According to HSE06, MgPd₅Al₄ (space group P4/mmm, tetragonal) has a computed electronic band gap of 0.00 eV.
According to LDA, Mg2C (space group Fm-3m) (+1.5% biaxial strain in the (110) plane) has a computed electronic band gap of 0.69 eV.
In experiments on BaSi2 (phase not stated), the band gap is 1.3 eV (approximate value). At the rSCAN level, trigonal BaSi₂ shows a computed electronic band gap of 0.00 eV.
According to HISS, Sr2PtAl (space group R3m) has a computed electronic band gap of 0.00 eV.
At the HSE06 level, Ca₂AlTaO₆ (space group R3̄, rhombohedral) shows a computed electronic band gap of 5.74 eV.
According to r2SCAN+D3(BJ), SrO₄Cl₂ (space group Ccce, orthorhombic) has a computed electronic band gap of 2.74 eV.
When Na3Sb (P63/mmc) is measured, the band gap is 1.1 eV (hexagonal, Na3As type, n-type). According to GW (G₀W₀@PBE), hexagonal Na3Sb (space group P63/mmc) has a computed electronic band gap of 1.05 eV.
According to HISS, Al₃N₂As (space group I4̄m2, tetragonal) (fixed Al₃N₂P cell) (remark: doubtful) has a computed electronic band gap of 0.54 eV.
In experiments on SrCuO2 (Cmcm), the optical gap is 1.42 eV (roughly, for light polarised along the Cu–O chains, at 300 K, by optical absorption and photoreflectance, on a single crystal). According to PBEsol+DMFT, orthorhombic SrCuO₂ (under an applied pressure of 5 GPa) has a computed electronic band gap of 1.45 eV.
Experimentally, unstrained GaP0.2As0.8 (alloy, F-43m) has a band gap of 1.65 eV (300 K, direct, electroreflectance). According to DD-RSH-CAM, Ga₅PAs₄ (space group I4̄m2, tetragonal) (-1.6% (001) biaxial strain) has a computed electronic band gap of 1.71 eV.
According to r2SCANh, Re₂MoS₄SeTe (space group Cm, monoclinic) has a computed electronic band gap of 0.69 eV.
According to HISS, PbSn5Se6 (space group C2/m) (+1.2% shear strain between [001] and [010]) has a computed electronic band gap of 0.00 eV.